Ni3GeS4O [P-6m2]; LAK (remark: doubtful: it includes the strain energy of another functional's geometry); energy of formation: -0.35 eV/atom
ordered CsAuBr₁.₅Cl₁.₅ [Fmm2]; PBE0@PBE; calculated band gap: 1.95 eV
Pt2NiCu9 [P4/mmm], +3.6% shear strain between [001] and [100]; rSCAN (remark: doubtful); density of states within about 0.4 eV of the Fermi level: 0.427 states/eV per atom
ordered Ba₀.₅Sr₀.₅ZrO₃ [Amm2], (010) plane strained biaxially by +3%; HSE06@PBE; calculated band gap: 4.84 eV
InGaAs2 [P3m1]; GFN1-xTB (tight binding); volume: 25.2 Å³/atom
Ir₆GeAs [R3̄m]; revPBE; calculated band gap: 0.00 eV
cubic ZrO₂, pressurized to 3 GPa; PET-OMat-S (machine-learned potential) (remark: without LO-TO splitting); top optical phonon: 556 cm-1; vs measured: ZrO2 (monoclinic, P21/c) at ambient pressure: highest zone-centre phonon 757 cm⁻¹ (highest Raman-active mode, Raman spectroscopy)
ordered Mg₀.₅Zn₀.₅GeO₂ [P3m1]; PBEsol; volume: 13.9 Å³/atom
CoPd₂Ni [P3m1]; PET-OMat-S (machine-learned potential); lowest optical phonon at the zone centre (negative if imaginary): 66.65 cm⁻¹
ZrNbTi2O8 [C222], +0.8% biaxial strain in the (010) plane; PBE; energy relative to the unstrained cell: 1.137 meV/atom; mean in-plane stress, positive in tension: 1.963 GPa
ordered Sn₀.₅Ge₀.₅Se₀.₇₅Te₀.₂₅ [P4/mmm], pressurized to 0.5 GPa; PBEsol; calculated band gap: 0.00 eV
bcc Ta, +0.8% uniaxial strain parallel to [110]; r2SCAN; density of states within about 0.2 eV of the Fermi level: 1.262 states/eV per atom; mean Fermi velocity: 6.136 10⁵ m/s; energy relative to the unstrained cell: 0.689 meV/atom; uniaxial stress, positive in tension: 1.523 GPa
Mo2CoS4 [C2/m], +2% biaxial strain in the (010) plane; PET-OMat-S (machine-learned potential); volume: 15.8 Å³/atom; vs measured: unstrained Mo2CoS4 (C2/m): volume 15.82 Å³/atom (diffraction)
TiMoCN [R3m]; LDA; density of states within about 0.2 eV of the Fermi level: 0.383 states/eV per atom; mean Fermi velocity: 5.392 10⁵ m/s
beta-NaS, (0001) plane strained biaxially by +1%; r2SCAN; volume: 22.1 Å³/atom; vs measured: unstrained NaS (R-3m): volume 26.23 Å³/atom (diffraction)
VWN₂ [P6̄m2]; PBEsol; volume: 9.3 Å³/atom
ordered Ge₀.₃₇₅Si₀.₆₂₅ [Cmm2], -1.6% uniaxial strain parallel to [010]; Tersoff (force field); lowest optical phonon at the zone centre (negative if imaginary): 170.1 cm⁻¹
ordered AlAs₀.₂₅Sb₀.₇₅ [P4̄m2]; PET-MAD-S 1.6 (machine-learned potential); bulk modulus: 54 GPa
Cd₅HgSe₆ [P3̄m1]; PBEsol; volume: 22.4 Å³/atom
Pt₃Co₂Ni [Cmmm]; EAM (force field) (remark: without LO-TO splitting); top optical phonon: 245 cm-1
SiO₂ [P3₁21]; LDA; static permittivity: 4.7; vs measured: static permittivity 4.49 (quartz, 293 K)
SnCd₃Hf₄O₁₂ [Im3̄]; MACE-MPA-0 (machine-learned potential); lowest optical phonon at the zone centre (negative if imaginary): -110.2 cm⁻¹
ordered In₀.₇₅Ga₀.₂₅P₀.₂₅As₀.₇₅ [Pmm2]; PBEsol; longest distance from In to its first shell of neighbours: 2.639 Å
Cu₃BiP₂Cl₂ [Fmm2]; PET-OMAD-S (machine-learned potential); volume: 19.6 Å³/atom
AgScSe₂ [I4₁/amd]; PBEsol (remark: doubtful: it includes the strain energy of another functional's geometry); energy relative to the P4/mmm structure: -55.64 meV/atom
Fe₂Pt₃Ni₃ [Cmmm], +1.5% uniaxial strain parallel to [010]; PBE; density of states within about 0.2 eV of the Fermi level: 0.836 states/eV per atom; spin polarisation near the Fermi level: -56.08 %; largest spin moment on one atom: 3.117 μB; energy relative to the unstrained cell: 1.679 meV/atom; uniaxial stress, positive in tension: 2.794 GPa
Hf4S2Se3Te3 [P3m1], -2% uniaxial strain along [1-100]; PBE+D3(BJ); lattice constant a: 3.691 Å; lattice constant c: 25.05 Å; density: 7.760 g/cm³; mean distance to the nearest neighbour: 2.659 Å; shortest distance from Hf to its first shell of neighbours: 2.516 Å; longest distance from Hf to its first shell of neighbours: 2.879 Å
TiHf2NbC4 [C2/m], +0.8% biaxial strain in the (100) plane; PBEsol; density of states within about 0.2 eV of the Fermi level: 0.239 states/eV per atom; energy relative to the unstrained cell: 2.585 meV/atom; mean in-plane stress, positive in tension: 4.506 GPa
BiIn₃O₆ [R3]; PBEsol; calculated smallest direct gap: 2.263 eV
antifluorite Li₂Te [Fm3̄m]; WC+SOC; calculated smallest direct gap: 2.691 eV
TaPtS₄ [P2/m], pressurized to 0.5 GPa; r2SCAN; density of states within about 0.2 eV of the Fermi level: 0.532 states/eV per atom
TmVRh [Pnma]; PBE; volume: 18.7 Å³/atom